Task: estimate the DFT-r2SCAN result for VNF [Cmmm] (on the lattice of NbNF).
Answer: net magnetic moment 0.3 μB/atom

Task: estimate the DFT-PBEsol result for N2 Ti1 Zr1 [P4/mmm] (remark: doubtful: it includes the strain energy of another functional's geometry).
Answer: formation energy -1.9 eV/atom

Task: estimate the PET-OMat-S (machine-learned potential) result for Pb3S2Se [P-3m1].
Answer: lowest optical phonon at the zone centre (negative if imaginary) 22.24 cm⁻¹

Task: estimate the DFT-PBE result for Rh [Fm-3m].
Answer: elastic constant C44 185.8 GPa, Poisson's ratio (Hill average) 0.253, longitudinal speed of sound in a polycrystal 6.237 km/s, transverse speed of sound in a polycrystal 3.588 km/s and elastic Debye temperature 489.6 K
In the lab, Rh (Fm-3m) shows a C44 of 184 GPa (fcc, 300 K), a Poisson's ratio of 0.26 (fcc, 298 K, annealed), a longitudinal speed of sound of 6190 m/s, a transverse speed of sound of 3470 m/s and a Debye temperature of 480 K (compiled low-temperature limit).